DFT-PBEsol run on TiGe2 [Immm, no. 71] finished: formation energy = -0.37 eV/atom
PBE+D3(BJ) run on SiSSe [P3m1, no. 156] finished: hole conductivity effective mass (directional harmonic mean) = 0.539 m_0, Hill shear modulus = 31.73 GPa, Young's modulus E in the Hill approximation = 77.01 GPa, C11 = 182.6 GPa, C12 = 41.17 GPa
DFT-HSE06 run on Sc2AlGaO6 [R3, no. 146], +2.4% biaxial strain in the (0001) plane, other dimensions held finished: calculated smallest valence-to-conduction band gap at the same k-point = 5.898 eV
SevenNet-0 (machine-learned potential) run on Ti2AlN [P63/mmc, no. 194] finished: average volume per atom = 13.3 Å³/atom
rev-vdW-DF2 run on GeBiSb3Te7 [P3m1, no. 156] finished: average volume per atom = 32.0 Å³/atom
PET-OMat-S (machine-learned potential) run on HfTiB2 [Pmc21, no. 26], -4.5% biaxial strain in the (001) plane, other dimensions held finished: strain energy per atom = 81.83 meV atom⁻¹, average in-plane stress (tensile positive) = -27.18 GPa
PBE0@PBE run on Li5PO [F-43m, no. 216] finished: calculated bandgap = 2.06 eV
DFT-PBEsol run on Cr3Fe3GaBi [Pm, no. 6], -3% uniaxial strain along [100] (remark: doubtful) finished: magnetic moment per atom = 0.70 μB per atom
bond-order (force field) run on zinc-blende CdSe, +1% biaxial strain in the (001) plane finished: lowest optical-branch frequency at the BZ center (negative for an imaginary mode) = 223.1 cm-1
GW (G0W0 from PBEsol) run on Cs2PtC2 [P-3m1, no. 164] finished: calculated bandgap = 1.76 eV
PW91 run on InGaO3 [P63/mmc, no. 194] finished: calculated bandgap = 1.31 eV; vs measured: InGaO3 (β-Ga2O3 type, C2/m): band gap = 3.3 eV (approximate)
PBE+D3(BJ) run on InNbS2Se2 [Pm, no. 6], +0.75% uniaxial strain along [001] finished: average volume per atom = 23.1 Å³/atom
DFT-PBE run on WMoS4, sheet, +6% uniaxial strain in its plane, at right angles to a shortest lattice vector, other dimensions held finished: electron affinity (EA) = 4.45 eV
DFT-PBE run on Sb2Te3, sheet, -1.5% biaxial strain in its plane finished: calculated bandgap = 0.77 eV
rev-vdW-DF2 run on AlBN2 [Amm2, no. 38], at 4 GPa finished: calculated smallest valence-to-conduction band gap at the same k-point = 2.987 eV
PBE0@PBE run on Al4AsP3 [P-43m, no. 215], on the lattice of Ga4AsP3 finished: calculated bandgap = 2.61 eV
DFT-PBE run on ZnV2O6 [C2/m, no. 12], +0.8% biaxial strain in the (100) plane (remark: doubtful: this method may have relaxed the cell to another structure than the given one) finished: d_max from V to its first coordination shell = 2.049 Å, strain perpendicular to the (100) plane = -0.488 %
DFT (LDA) run on Al3BP2As2 [Pmm2, no. 25] finished: lowest optical-branch frequency at the BZ center (negative for an imaginary mode) = 75.28 cm-1
DFT (LDA) run on GeSb2Se4, sheet (remark: doubtful) finished: ionisation energy = 4.89 eV
DFT-PBE run on MnPC [Pmm2, no. 25], on the lattice of RePC finished: electronic density of states near the Fermi level (within about 0.2 eV) = 0.393 states/eV per atom, spin polarisation in the vicinity of the Fermi level = -43.48 %, highest spin moment of any atom = 3.173 μ_B
DFT-PBEsol run on ZrSi [Cmmm, no. 65], started as Cmmm finished: average volume per atom = 17.5 Å³/atom; vs measured: ZrSi (Cmcm): volume = 17.49 Å³/atom (diffraction)
DFT-PBE run on Hf2PbC MAX phase, on the lattice of Hf2InC finished: electronic density of states near the Fermi level (within about 0.2 eV) = 0.421 states/eV per atom
DFT (LDA) run on GaPSe3 [R-3] finished: average volume per atom = 22.4 Å³/atom
r2SCAN+rVV10 run on La2BiAlO6 [C2/m] finished: hole conductivity effective mass (directional harmonic mean) = 1.963 m_0
DFT-PBE run on CaAl2Ge2 [P-3m1, no. 164], -0.8% uniaxial strain along [0001] finished: average lateral strain = 0.139 %
r2SCAN+rVV10 run on 2H-WSe2 [P63/mmc], +1.2% biaxial strain in the (0001) plane finished: strain energy per atom = 4.310 meV atom⁻¹, average in-plane stress (tensile positive) = 2.781 GPa
DFT-HSE06 run on HfVSe2Te2, sheet, +2% uniaxial strain along a shortest lattice vector finished: magnetic moment per atom = 0.30 μB per atom
DFT-PBEsol run on α-Li3N, -1% uniaxial strain along [0001] (remark: without LO-TO splitting) finished: highest optical phonon frequency at Γ = 722 cm-1
DFT-r2SCAN run on In4GaAlAs6 [Cm, no. 8], at 4 GPa finished: average volume per atom = 25.0 Å³/atom
PBE+D3(BJ) run on CuBiSCl2 [Cmcm, no. 63], -2% uniaxial strain along [100] finished: d_max from Bi to its first coordination shell = 3.119 Å, average lateral strain = 0.792 %
DFT-r2SCAN run on 4H-Ge [P63/mmc, no. 194], +3.6% shear strain between [1-100] and [11-20] (remark: doubtful: the gap is so narrow that the bands may be crossed or inverted) finished: calculated smallest valence-to-conduction band gap at the same k-point = 0.081 eV
r2SCAN+D3(BJ) run on B2NP [P3m1, no. 156] finished: unit-cell edge length a = 2.706 Å, lattice parameter c = 18.95 Å, theoretical density = 2.761 g/cm^3, ⟨dNN⟩ = 1.683 Å, minimum distance from P to its nearest neighbors = 1.803 Å, d_max from P to its first coordination shell = 1.921 Å